Computed values

Bi2Te3-type In2Te3 (R-3m), sheet, 3 layers by DFT (LDA) => cleavage energy 0.40 J m⁻²
SnMg2GeO6 (Cm, #8) by MACE-MPA-0 (machine-learned potential) => cell volume per atom 12.2 Å^3/atom
NiPdSi2(100) (Pmn2_1, #31), 6.8-Å-thick slab by DFT (PBE) => vacuum work function 4.50 eV
Ga4InP3As2 (R3m, #160) by DFT (PBEsol) => a 3.969 Å, c lattice constant 48.69 Å, ρ_calc 4.774 g/cm3, mean nearest-neighbour (NN) spacing 2.388 Å, min. internuclear distance 2.343 Å
Bi7Sb (R3m, #160) by DFT (PBE) => a 9.127 Å, c lattice constant 12.10 Å
RuTiSi(001) (Pnma, #62), 7.2-Å-thick slab by DFT (r2SCAN) => vacuum work function 3.62 eV
NbTaK2O6 (Amm2, #38), neutral v_O (site 3 of 5), 30-atom supercell by DFT (PBEsol) (remark: doubtful) => total spin magnetic moment of the cell 0.112 Bohr magnetons, highest spin magnetic moment among all atomic sites 0.013 Bohr magnetons
NbWCN (P3m1), (11-20) surface, 8.7 Å film by r²SCAN+SOC (remark: doubtful: it includes the strain energy of another functional's geometry) => E_surf 3.47 J m⁻²
α-Al2O3 (R-3c, #167) by PBE+rVV10L => cell volume per atom 8.7 Å^3/atom; vs experiment: volume 8.47 Å³/atom (diffraction)
HfSSe, Sb_Se in a sheet, 1/12 substitution by DFT (PBE) => vacuum work function 5.53 eV
ordered Si0.5Ge2.5N4 (I-4, #82), neutral v_Ge (site 2 of 2), 28-atom supercell by DFT (r2SCAN) (remark: doubtful) => highest spin magnetic moment among all atomic sites 0.567 Bohr magnetons
ordered GeS0.5Te0.5(010) (Cm, #8), 13.9-Å-thick slab by HSE03 (remark: doubtful: the k-points may have missed a band edge, or a crossing of bands) => E_vac − E_VBM 4.93 eV
antifluorite Be2B (Fm-3m), (111) surface, 7.9 Å film by DFT (PBE) => E_surf 1.70 J m⁻²
orthorhombic CuSrO2, neutral Li_i, 32-atom supercell by DFT (PBEsol) => greatest distance moved by any host atom 0.164 Å
ordered Hf0.5Ti0.5N (P-3m1, #164) by DFT (PBEsol) => ΔHf -1.61 eV/atom
SrAlGe, (11-20) film, about 11 Å thick (on the ordered crystal's own axes), with Zn for the outermost Al by DFT (PBEsol) => vacuum work function 3.31 eV